Crystal	Symmetry	Method	Formation energy per atom [eV per atom]	observed
Li4AuN	R-3m, no. 166	r2SCAN+rVV10	-0.39	-
PdGe	P2$_1$3, no. 198	r²SCAN	-0.27	-
BiCdO2Br	I4mm	r2SCAN+D3	-1.25	-
Cu$_2$Te$_2$I	Immm, no. 71	r2SCAN+rVV10	-0.06	-
ZrTiNi$_2$P$_2$	P2$_1$/m, no. 11	r²SCAN	-1.15	-
beta-GaSe	P63/mmc	vdW-DF-cx	-0.55	GaSe (P-6m2): formation enthalpy -159 kJ/mol (298 K)
NaGeP	R3m	r2SCAN+rVV10	-0.34	-
K$_2$Hg$_2$SnSb	P$\bar{6}$m2, no. 187	r²SCAN	-0.33	-
Li2PbSe2	P-3m1	r2SCAN+rVV10	-1.09	-
BaCoIrGe$_2$	I$\bar{4}$m2, no. 119	GGA-PBEsol	-0.51	-
Sc$_2$OCl$_2$	P$\bar{3}$m1, no. 164	r2SCAN+rVV10	-2.64	-
BaCdCl$_4$	I4$_1$/a, no. 88	r2SCAN+D3	-2.19	-
ScTiIr	Pnma, no. 62	GGA-PBE	-0.78	-
Zr$_5$Sn$_3$S	P6$_3$/mcm, no. 193	r²SCAN	-0.98	-
LiLaI$_4$	I4$_1$/a, no. 88	r2SCAN+rVV10	-1.60	-
ZnHf(BO3)2	R-3	r2SCAN+rVV10	-2.80	-
CsTl$_2$VO$_4$	I$\bar{4}$2m, no. 121	r2SCAN+rVV10	-1.89	-
CsLuF$_4$	Cmcm, no. 63	r²SCAN	-3.92	-
La$_4$Si$_3$	I$\bar{4}$3d, no. 220	r²SCAN	-0.76	-
Na$_3$Cu$_4$S$_4$	P2/m, no. 10	GGA-PBEsol	-0.64	-
LaBr$_4$O$_2$(ClO$_2$)	P1, no. 1	r2SCAN+rVV10	-0.86	-
SrHgCl4	I41/a	r2SCAN+rVV10	-1.87	-
Ba$_2$PtAuSb$_2$	P$\bar{6}$m2, no. 187	r2SCAN+rVV10	-1.07	-
Y$_3$Al$_4$C$_5$	P6$_3$/mmc, no. 194	r²SCAN	-0.47	-
KLi$_2$Pd$_2$	P4/nmm, no. 129	r²SCAN	-0.24	-
LaAuCd	P-62m	r²SCAN	-0.74	-
KCd(CO3)F	P-6c2	r²SCAN	-1.94	-
Li2BiSbS4	Cm	HSE06	-0.71	-
ThNF	P$\bar{3}$m1, no. 164	r2SCAN+rVV10	-3.12	-
Na$_3$VO$_4$	P$\bar{4}$3m, no. 215	r²SCAN	-2.30	Na3VO4 (phase not stated): formation enthalpy -420 kcal/mol (298 K)
K$_4$P$_3$H$_7$	R3, no. 146	r²SCAN	-0.31	-
Ge$_2$Se$_3$Cl$_2$	Imm2, no. 44	r2SCAN+D4	-0.59	-